compound	symmetry	case	method	remark	highest phonon wavenumber at q = 0 (without LO–TO splitting) [cm-1]	experiment
BaAl2O4	P6322	+3.6% shear strain between [1-100] and [0001]	DFT (PBEsol)	without LO-TO splitting	926	-
TlNaTeBr4Cl2	C2	on the lattice of KNaTeBr4Cl2	HSE12	without LO-TO splitting	254	-
intermetallic Ti2MoPd	P4/mmm	-	hybrid DFT (HSE06)	without LO-TO splitting	313	-
Ag4Au2TaNbS8	P-4m2	-2% biaxial strain in the (001) plane	SevenNet-0+D3(BJ) (machine-learned potential)	without LO-TO splitting	360	-
BaSbO3	R-3	-1.5% biaxial strain in the (11-20) plane	hybrid DFT (HSE06)	without LO-TO splitting	659	unstrained BaSbO3 (breathing-distorted cubic perovskite, Fm-3m): highest zone-centre phonon = 672 cm⁻¹ (powder, Raman scattering)
InB3N4	P-43m	-	DFT (LDA)	without LO-TO splitting	1018	-
In2Al3N5	R3m	-	DFT (PBEsol)	without LO-TO splitting	820	-
strontium bismuth zirconium oxide SrBi2ZrO6	R-3	-	DFT (r2SCAN)	without LO-TO splitting	648	-
ordered SrZn1.5Cd0.5O3	C2	-	SevenNet-l3i5 (machine-learned potential)	without LO-TO splitting	577	-
intermetallic LiMoOsGa	F-43m	on the lattice of LiMoOsAl	PET-MAD-S 1.6 (machine-learned potential)	without LO-TO splitting	417	-
In3Ga2P2Sb3	C2	-0.8% biaxial strain in the (010) plane	DFT (PBEsol)	without LO-TO splitting	335	-
ordered Sc0.2In0.8N	I4/m	-	PET-MAD-S 1.6 (machine-learned potential)	without LO-TO splitting	510	-